Computed values

Crystal	Space group	System	Theory	Average volume per atom [A^3/atom]	measured
GaNbMoO7	P-1	-	r2SCAN+rVV10	11.1	-
Ba2Al2Se5	C2/c	-	r2SCAN	30.7	-
YCrSiO<sub>5</sub>	C2/c	-	r2SCAN	11.2	-
FeCoAl3	P3m1	-	r2SCAN	14.1	-
PtAu<sub>2</sub>MoO<sub>6</sub>	Cmc2<sub>1</sub>	-	r2SCAN	13.0	-
Mn2Co2Al3	I4/mmm	-	r2SCAN	12.3	-
SrMgFe<sub>4</sub>O<sub>8</sub>	P2<sub>1</sub>	-	HSE06	14.5	-
Bi<sub>2</sub>CuCoO<sub>6</sub>	Cm	-	r2SCAN+U+rVV10	12.0	-
SiB<sub>2</sub>O<sub>5</sub>	P3<sub>1</sub>21	no spin	r2SCAN+rVV10	10.8	-
Ni5N	I4/m	-	r2SCAN	10.0	-
Cu<sub>2</sub>Ti<sub>2</sub>O<sub>5</sub>	P-1	-	r2SCAN	15.7	-
BiFeO<sub>3</sub>	P2<sub>1</sub>3	-	r2SCAN+U	13.3	BiFeO3 (R3c): volume = 12.40 Å³/atom (10 K, diffraction)
CoWO4(CO2)	#7	-	r2SCAN+U+rVV10	16.8	-
Y<sub>4</sub>Cu<sub>4</sub>O<sub>9</sub>	Pmm2	-	r2SCAN+U	14.6	-
FeAsO<sub>4</sub>	C222<sub>1</sub>	-	r2SCAN+U+rVV10	14.8	FeAsO4 (P21/c): volume = 12.36 Å³/atom (diffraction)
NbF	C2/m	-	r2SCAN+rVV10	16.7	-